Computed values

With harmonic transition-state theory on optB88-vdW//rev-vdW-DF2, we obtain for the reaction RhCp(CO)2* → Rh(CO)2* + (Cp)* on Rh(111) precovered with 1.3 (Cp) per nm² (slab cell with a surface area of 1.57 nm²) (remark: the same calculation in rev-vdW-DF2 missed its lab check on clean surfaces' barriers; DFT didn't follow the whole path; may be too fast, as any rise to the separated fragments isn't counted) a decadic logarithm of the reactive sticking coefficient at 300 °C in the absence of blocking by the layer of 0.0.

With DFT-r2SCAN, we obtain for an O atom (bonded to 2 Ga and 1 Zn at 1.82 to 1.94 Å) in reduced-density amorphous InGaZnO4 (ρ = 5.53 g cm⁻³) (defect-free, melt-quenched sample 8) (remark: such values missed their lab check; a learned potential made the glass) a NQCC C_Q for ¹⁷O of 5.21 MHz and a ηQ of 0.75.

With binary-encounter-Bethe (BEB) theory on Hartree-Fock orbitals with an ωB97M-V threshold, we obtain for gaseous NiOF (name: fluorooxonickel) (remark: not checked against measurements; its ionization threshold is unsure; Hartree-Fock's electronic state may differ from DFT's) a peak total electron-impact ionisation cross-section of 4.89 Å² and an electron energy at the peak of the ionisation cross section of 123 eV.

Calculations on the As_Si–F_C pair in 4H-silicon carbide (P63mc) (ground-state structure at each charge state q) with DFT-r2SCAN (remark: not checked against measurements) yield a lowest eigenvalue of the elastic dipole tensor in charge state +2, with the Fermi level at the VBM (positive for lattice expansion) of 1.4 eV, a second-largest principal value of the elastic dipole tensor Pij at q = +2 with the Fermi level at the valence band edge (positive sign for expansion) of 8.9 eV and a P_max(q = +2, EF = E_VBM), largest eigenvalue of the elastic dipole tensor (positive = expansion) of 22.6 eV.

With r²SCAN+rVV10, we obtain for the reaction F* + BuSH → SBu* + HF (BuSH = butanethiol) on amorphous HfO2 with a surface F density of 6.7 nm⁻² (in-plane cell area 1.19 nm²) (remark: not checked against measurements; one patch of a glass that a learned potential made; other bonds change too; the slab has a lower form) a reaction energy to the adsorbed products, relative to the separated reactants of -0.67 eV, a reaction energy from the separated reactants to the separated products of 0.52 eV and a by-product desorption energy of 1.19 eV.

With DD-RSH-CAM, we obtain for a N_O center in anatase (titanium dioxide) a shortest N–O bond length, q = +5 of 1.22 Å, a N off-site displacement, q = +5 of 1.19 Å, a shortest N–O bond length, q = +2 of 1.35 Å, a N off-site displacement, q = +2 of 0.50 Å, a shortest N–Ti bond length, q = -1 of 1.88 Å and a N off-site displacement, q = -1 of 0.01 Å.

With r²SCAN+rVV10, we obtain for a surface Si atom (bonded to 4 Ni and Si, and to Cl and Mo of the adsorbate; 0.1 Å above the adsorbate-free surface's top heavy atom) beside intact adsorbed MoO2Cl2 on clean NiSi(010) surface (indexed in Pnma with b as the shortest axis) (at a coverage of 0.89/nm²) (remark: the thin slab distorts; the surface is metastable, as it has a lower form) a shortest Si–Ni bond length of 2.38 Å, a largest bond length d(Si–Ni) of 2.55 Å, an internuclear distance of the silicon-silicon bond of 2.52 Å, a surface–adsorbate Si–Cl bond length of 2.17 Å and a surface–adsorbate Si–Mo bond length of 2.56 Å.

With DFT-PBEsol, we obtain for Lu-substituted wurtzite GaN (8.33% cation-site substitution) ((0001) film, in-plane biaxial strain +1%, a single quasi-random Ga44Lu4N48 configuration) (remark: not checked against measurements) a κ⊥ (static, perpendicular to c, fixed strain) of 10.70 and an ε33^S (static) of 12.04.

With harmonic transition-state theory on optB88-vdW//rev-vdW-DF2, we obtain for the surface reaction CH2C(CH)CH2_ads → CH2C(C)CH2_ads + H_ads on single-crystal Ru(10-11) (remark: the same calculation in rev-vdW-DF2 missed its lab check on barriers) a log10(kf/s⁻¹) at 200 °C of 10.5, a log10(kf/s⁻¹) at 300 °C of 11.0, a log10(kf/s⁻¹) at 400 °C of 11.3 and a log10 of the reverse rate constant in s⁻¹ at 300 °C, per site at unit coverages of 6.1.

Calculations on HfO2:Al,Ce (antipolar Pbca, Al = 12.5% of cations, Ce = 6.25% of cations, compensating V_O = 3.12% of O sites) (unstressed, disorder represented by a single Hf26Al4Ce2O62 quasirandom cell) with DFT (LDA) (remark: not checked against measurements) yield a total energy relative to the ferroelectric orthorhombic phase (Pca21) of -18.2 meV per formula unit.

Calculations on rhodium trifluoride (R-3c) with rev-vdW-DF2 yield an atomic volume of 11.8 Å³ per atom. In the lab, RhF3 (R-3c) shows a volume of 11.64 Å³/atom (diffraction).

With RPBE on r²SCAN geometries, we obtain for a Co_Ta center in tantalum hemicarbide (P-3m1) a magnetic moment on the Co atom of 0.0 Bohr magnetons.

With ωB97M-V//ωB97X-D3(BJ), we obtain for the gas-phase reaction WF2Cl4⁻ → WFCl4 + F⁻ (remark: not checked against measurements; far from the other functionals) a dissociation energy at 0 K of 4.86 eV.

With r²SCAN on r²SCAN+rVV10 geometries, we obtain for a free-standing (001) film of 6 cation layers cut from polar orthorhombic (Pca21) Hf0.5Zr0.5O2 (polar axis c, Hf and Zr in alternate planes, with 1 H2O taken up on each face per 26 Å² cell, faces named by its polarization as cut) (remark: not checked against measurements; the film left that phase as it relaxed, and what it became depends on the search) a surface excess energy per unit area relative to the parent crystal and gaseous H2O at 0 K, averaged over both sides of 0.518 J m-2 and an E_rel w.r.t. monoclinic P21/c bulk and H2O(g) at 0 K of 197.9 meV per cation.

Calculations on TiSi2 (Fddd) (C54 structure, axes b < a < c, in shear on (001) along [010], other stresses relaxed) with DFT-PBEsol (remark: past the first instability in r2SCAN) yield a shear stress based on instantaneous area at a shear strain γ of 24.5% of 21.5 GPa, a shear stress based on instantaneous area at a shear strain γ of 26.2% of 21.3 GPa and a shear stress based on instantaneous area at a shear strain γ of 28% of 20.2 GPa.

With ωB97M-V//ωB97X-D3(BJ), we obtain for [CHFCl2]⁻ (loose complex) → F⁻ + CHCl2 in the gas phase (remark: not checked against measurements) a dissociation energy at 0 K of 2.01 eV.

With HSE06-D3(BJ)//r²SCAN+rVV10 with a ωB97M-V cluster correction, we obtain for the etch step (*O)3Si(CH3) + H2O(g) → (*O)2Si(CH3)(OH) + *OH (H2O breaking the Si-O back bond) on α-cristobalite SiO2(101) with 4.9 Si-CH3 per nm² (A_cell = 1.63 nm²) (remark: r2SCAN+rVV10 missed its lab check on barriers; a lower path may exist) an Ea (from the adsorbed state) of 1.86 eV, a ΔETS vs. isolated reactants of 1.53 eV, a reverse barrier of 0.43 eV and an overall reaction barrier, taken as the greatest climb from any state to one after it of 1.86 eV.

With r²SCAN with a full core hole, we obtain for an O atom (of a hydroxyl; neighbours Zn at 2.02 Å (which has 5 O), Zn at 2.03 Å (4 O), In at 2.45 Å (6 O); H at 0.973 Å; 0.97 Å from the defect) at interstitial H (charge +1; as a hydroxyl; nearest metals Zn at 2.4 Å, In at 2.5 Å, Zn at 2.5 Å, In at 2.6 Å and In at 2.6 Å) in amorphous 4:2:3 indium-gallium-zinc oxide (remark: such values missed their lab check; a learned potential made the glass) an O K-edge XANES onset shift (same atom, with defect minus without) of 1.85 eV and a centre-of-gravity shift of the O K-edge absorption spectrum with respect to the same atom in the defect-free cell of 1.12 eV.

With PBEsol + Kubo-Greenwood, we obtain for randomly placed H atoms on N sites in W2N (I41/amd) (12.0 per 100 lattice sites, or 36% of the N sites, atoms at rest, averaged over directions) (remark: not checked against measurements) a residual resistivity ρ0 of 78.6 uOhm cm and a specific residual resistivity of the defects ρ0/c of 6.6 μΩ cm per % of sites.

Calculations on the reaction producing Ga(OH)2(NH2)(H2O) plus Ga(OH)3(H2O) from Ga(OH)2(NHGa(OH)2(H2O))(H2O) and H2O in aqueous medium (1 M in pure H2O, no dissociation, no explicit solvent waters) with LC-ωPBE-D3(BJ)/SMD//B3LYP-D4 (remark: checked against only a few measurements) yield a free-energy change ΔG from reactants to products at 25 °C of -10.7 kJ/mol.

Calculations on the aqueous cleavage of the Si-O bond of Si(CH3)2(OH)-OSi(OH)3 (a cluster model of a low-k organosilicate) by F⁻ (3 further explicit waters, etchant at 1 mol/L, direct path with no adduct) with ωB97M-V/SMD//B3LYP-D4 (remark: this method missed its lab check; a lower path may exist) yield an overall free-energy barrier ΔG‡ (25 °C, largest climb from the reactants or any earlier minimum) of 99.4 kJ/mol, a decadic logarithm of the Eyring–Polanyi rate per bond in s⁻¹ at 25 °C with etchant at 1 mol dm⁻³ of -4.6 and a log10 k_Eyring (second order, per bond, k in L mol⁻¹ s⁻¹, dilute limit, 25 °C) of -4.6.

Calculations on a Cu_i center in rutile magnesium fluoride (P42/mnm) with r²SCAN with HSE06 band edges (remark: a lower state may be missing; less sure for a partly filled d or f shell; an unsure finite-size correction; the host's gap may be too narrow) yield a trap level Et − Ev (+/2+) of 3.39 eV and a trap depth Ec − Et (+/2+) of 6.08 eV.

Calculations on the etch step (*Ge)2(*GeH)GeH + NH3(g) → (*Ge)(*GeH)GeH(NH2) + *GeH (NH3 breaking the Ge-Ge back bond) on H/Ge(100)-(2×1) with H-Ge-Ge-H dimers (A_cell = 1.28 nm²) with r²SCAN+rVV10 yield a Ge-N distance at the transition state (a bond that the reaction forms) of 1.91 Å, a Ge-H distance at the transition state (a bond that the reaction forms) of 1.70 Å, a scissile N–H bond length in the transition structure of 1.45 Å, a scissile Ge–Ge bond length in the transition-state geometry of 3.61 Å and a lower bound on the magnitude of the TS imaginary frequency of 789 cm⁻¹.

With r²SCAN with HSE06 band edges, we obtain for a Cu_Sr center in cubic strontium titanate (Pm-3m) (remark: this method missed its lab check) a q_max (stable charge states) of 1 e and a q_min (lowest stable charge state) of -1 e.

Calculations on N2H4* → NH2NH* + H* on Mo(111) with r²SCAN+rVV10//rev-vdW-DF2 (remark: not checked against measurements) yield a surface reaction energy ΔE, each adsorbate in its own cell of -1.28 eV.

With DFT-r2SCAN, we obtain for Pca2₁ ZrO2 with 3.12% Sr on cation sites, compensated by vacancies on 1.56% of O sites (Zr31SrO63 SQS (one configuration), (111) film strained biaxially by 0%, collective polarization reversal with role reversal of polar and spacer layers) (remark: not checked against measurements) a polarisation switching barrier of 43.6 meV per formula unit, an energy of the switched state referenced to the as-built state, dopants staying on the same sites of 20.4 meV per formula unit and a half the switched polarization along c of 46.9 μC/cm2.

Calculations on the ligand redistribution MoCl5(g) + Si2H6(g) → MoHCl4(g) + SiH3SiH2Cl(g) with ωB97X-D3(BJ) yield an entropy of activation at 298 K and 1 bar (doublet pathway, from separated reactants) of -169.5 J/(mol K) and a zero-point energy correction to the activation enthalpy from separated reactants (doublet pathway) of 7.0 kJ/mol.

With HISS, we obtain for hydrogen-occupied oxygen vacancy (one H) in a-In-Ga-Zn-O, metal atomic ratio In:Ga:Zn = 3:1:1 (Fermi level at the conduction band minimum (CBM), statistics over 20 possible electron trap sites) (remark: a learned potential made the glass; not checked against measurements) a fraction of sites with thermodynamically stable charge state +1 of 100 %.

Calculations on the initial uptake of MoCl5 after the inhibitor acetic acid (100 Pa; a full layer wherever it stays) on clean W(110) vs. a-Si3N4, σ(NH2) = 4.3 nm⁻², σ(NH) = 4.3 nm⁻² (precursor partial pressure 10 Pa) with transition-state theory on optB88-vdW//r²SCAN+rVV10 (no better than guessing on published processes) (remark: r2SCAN+rVV10 missed its lab check on sticking probabilities; first steps on ideal surfaces, not a film's selectivity; one patch of a glass that a learned potential made; the limits are for a further step that takes 1 s or no time; the slab has a lower form; this approach missed its lab check on selectivity; uptake on Si3N4 is rough; uptake on W(110) may be too low) yield a minimum log10 ratio of the uptake rate on W(110) to that on Si3N4 at 250 °C of -16.4 and an upper limit of the common logarithm of the uptake rate on W(110) divided by that on Si3N4, 250 °C of 2.6.

Calculations on gaseous ZrCl(NH2)3 (name: triamidochlorozirconium) with binary-encounter-Bethe (BEB) theory on Hartree-Fock orbitals with an ωB97M-V threshold (remark: not checked against measurements; Hartree-Fock's electronic state may differ from DFT's) yield a total electron-impact ionization cross section at 70 eV of 14.9 Å², a total electron-impact ionization cross section at 100 eV of 14.6 Å², a total electron-impact ionization cross section at 200 eV of 11.7 Å², a total electron-impact ionization cross section at 500 eV of 6.89 Å² and a total electron-impact ionization cross section at 1000 eV of 4.18 Å².

Calculations on Al-site S in the Σ5 (210)/[001] symmetric tilt GB of NiAl with the CsCl structure (solute coverage 1.36 atoms/nm²) with DFT-r2SCAN (remark: not checked against measurements) yield a minimum E_seg with respect to an equivalent bulk NiAl site (negative if bound) of -1.90 eV.

With r²SCAN+rVV10, we obtain for ClF3 adsorbed on fluorinated α-Al2O3(0001), with 15.3 bridging F per nm² (coverage 0.73 per nm², intact) (remark: not checked against measurements) a ΔE_ads (negative means binding) of -0.29 eV.